Q: What does r2SCAN+DMFT at 600 K, paramagnetic give for In2Ir2O7 (Fd-3m) (double counting: following, kelvin: 600)?
A: The DMFT spectral gap in the paramagnetic state is 0.0 eV.

Q: What does r2SCAN+rVV10 give for Ba6Mn5O16 (No. 64)?
A: The modulus of elasticity in shear is 53 GPa and the modulus of elasticity is 137 GPa.

Task: estimate the r2SCAN+rVV10 result for InSe3 (No. 1).
Answer: net magnetization 0.00 μB per atom

Q: What does r2SCAN+rVV10 give for ordered Mg0.4Cd0.6Se (No. 119)?
A: The modulus of elasticity in shear is 15 GPa and the modulus of elasticity is 42 GPa.

Q: What does DFT (r2SCAN) give for a (101)-oriented surface of L10 iron platinum?
A: The DFT-r2SCAN adsorption energy of atomic oxygen is -0.213 eV.

Task: estimate the r2SCAN+rVV10 result for Cu2MgSiSe4 (No. 31) (gap: HSE06, wavelength: 589, thickness: 500).
Answer: theoretical Kane parameter Ep for the transition across the lowest direct bandgap 1.28 eV

Q: What does DFT (r2SCAN) give for a (110)-oriented surface of orthorhombic zinc tin nitride (No. 33)?
A: The surface formation energy is 1.56 J/m2.

Q: What does hybrid DFT (HSE06) give for ScAsTe (No. 62)?
A: The theoretical bandgap is 0.00 eV.

Task: estimate the DFT (PBEsol) result for a (112)-oriented surface of Zr3Zn (No. 139).
Answer: electron work function 4.11 eV

Q: What does DFT (r2SCAN) give for ScB3O6 (No. 5)?
A: The bulk modulus K is 80 GPa.

Task: estimate the r2SCAN+rVV10 result for Ag16CuZn7Sn8Te8S24 (No. 8).
Answer: cell volume per atom 24.3 Å^3/atom

Q: What does DFT (r2SCAN) give for defect chalcopyrite HgIn2Te4 (I-4)?
A: The net magnetization is 0.00 μB per atom.

Task: estimate the r2SCAN+rVV10 result for Ba2SnTe5 (No. 62).
Answer: cell volume per atom 36.6 Å^3/atom
As measured, Ba2SnTe5 (P21/c) has a volume of 36.63 Å³/atom (293 K, diffraction).

Task: estimate the hybrid DFT (HSE06) result for AgZn3GaSe5 (No. 1).
Answer: theoretical bandgap 1.96 eV

Task: estimate the DFT (r2SCAN) result for Ta63SbN64 (Fm-3m).
Answer: cell volume per atom 10.8 Å^3/atom

Task: estimate the hybrid DFT (HSE06) result for γ-indium sesquiselenide.
Answer: theoretical smallest direct band-gap energy Eg,dir 1.95 eV
Measurements on In2Se3 (P61) find a band gap of 1.81 eV (γ).

Q: What does r2SCAN+D4 give for a (001)-oriented surface of ordered MoTe0.5Se1.5 (No. 64)?
A: The surface formation energy is 0.16 J/m2.

Q: What does r2SCAN+rVV10 give for a (010)-oriented surface of La5RuSn2 (No. 55)?
A: The surface formation energy is 1.02 J/m2.

Task: estimate the the study of doping limits (r2SCAN+rVV10, against HSE06's band edges) result for Ga2SiSe (No. 122).
Answer: p-type dopability limit above the valence band edge 0.32 eV and n-type doping limit below the CBM 0.51 eV

Q: What does DFT (r2SCAN) give for a (131)-oriented surface of Sc5ZrN6 (No. 12)?
A: The r2SCAN E_ads(H2, molecular) is -0.09 eV.

Q: What does hybrid DFT (HSE06) give for vanadium trifluoride (No. 167)?
A: The theoretical smallest direct band-gap energy Eg,dir is 2.82 eV.

Task: estimate the r2SCAN+U+rVV10 result for MnSnI4 (No. 12).
Answer: theoretical density 5.02 g/cc and energy relative to the most stable decomposition products 16 meV per atom

Task: estimate the r2SCAN+rVV10 result for CuHg2GaSe4 (No. 121).
Answer: cell volume per atom 25.0 Å^3/atom

Q: What does RPBE give for the (001) surface of Mg8Tl (C2/m)?
A: The adsorption energy of atomic hydrogen at the GGA-RPBE level is -0.08 eV.

Q: What does r2SCANh give for PbCu16Hg7Ge8S32 (No. 8)?
A: The heat of formation is -0.42 eV per atom.

Task: estimate the DFT (r2SCAN) result for a (211)-oriented surface of SrAg2Ga (No. 62).
Answer: electron work function 3.43 eV

Task: estimate the r2SCAN+rVV10 result for Ga2Se5 (No. 12).
Answer: modulus of elasticity in shear 16 GPa and modulus of elasticity 39 GPa

Task: estimate the DFT (r2SCAN) result for Cu2CdGeTe2S2 (C2).
Answer: theoretical bandgap 0.41 eV

Q: What does DFT (r2SCAN) give for the (112) surface of Ca5Ge3 (I4/mcm)?
A: The r2SCAN E_ads(H2, molecular) is -0.13 eV.

Task: estimate the r2SCAN, from the Fermi surface result for BaAl5 (No. 191).
Answer: mean intraband plasma frequency 5.79 eV

Task: estimate the a fit to the RPA's screening (on r2SCAN's bands) result for CdIn4As4S (R3m).
Answer: inverse screening length 1.15 Å⁻¹

Q: What does DFT (r2SCAN) give for LiBa2Sr (No. 99)?
A: The heat of formation is 0.00 eV per atom.